* BiSBr, sheet, -0.75% biaxial strain in its plane: PBE strain energy per atom 0.797 meV atom⁻¹, mean in-plane stress (σ_xx + σ_yy)/2 (negative in compression) -0.443 N/m
* intermetallic Ni3Al4 in C2/m, #12: PBE DOS near E_F (about ±0.2 eV) 0.500 states/eV per atom
* NaYAsBr in P4/mmm, #123: r2SCAN average volume per atom 25 Å³ per atom
* fcc Pd: SCAN average volume per atom 15 Å³ per atom [experimental value: volume = 14.75 Å³/atom (diffraction)]
* cadmium zinc oxide Cd3Zn5O8 in Amm2, #38: HSE06@PBE theoretical energy band gap 1.7 eV
* thallium lead iron oxide Tl2Pb2FeO6 in I4/mmm, #139: PBE enthalpy of formation -0.8 eV per atom
* wurtzite AlN in P6_3mc, #186: SCAN theoretical energy band gap 4.9 eV [experimental value: band gap = 6.2 eV (2H, direct)]
* BeZnSi2P4 in I-4, at 4 GPa: PBE (remark: doubtful) effective mass of electrons 0.46 m₀
* Lu4IrAuAg2 in R-3m, -3.6% uniaxial strain along [0001]: r2SCAN+rVV10 DOS near E_F (about ±0.2 eV) 0.512 states/eV per atom
* KBiHf2O6 in Amm2, at 15 GPa: PBEsol harmonic mean of the directional hole effective masses 1.621 m₀
* ZrGeO4 in P-4m2: PBEsol wavenumber of the lowest-lying optical phonon at the Brillouin zone centre (negative if imaginary) -76.32 cm⁻¹
* WMo3N4 in P3m1, P3m1 order with 12% unlike pairs: PBE DOS near E_F (about ±0.4 eV) 0.379 states/eV per atom
* TiIr2NbO8 in Cmmm: RPBE (remark: doubtful: it includes the strain energy of another functional's geometry) enthalpy of formation -1.6 eV per atom
* intermetallic TiWCo6 in P4/mmm, #123, (001) biaxial strain, ε = +1.5%: PBE DOS near E_F (about ±0.2 eV) 1.009 states/eV per atom, strain energy per atom 5.867 meV atom⁻¹, direction-averaged in-plane stress σ_ip (positive for tension) 5.406 GPa
* Pb2GeSi5 in Cm, #8, -2% [010] uniaxial strain: PBEsol average volume per atom 24 Å³ per atom
* CaPbTe2 in P4/mmm, +1.6% biaxial strain in the (001) plane: TPSS average volume per atom 35 Å³ per atom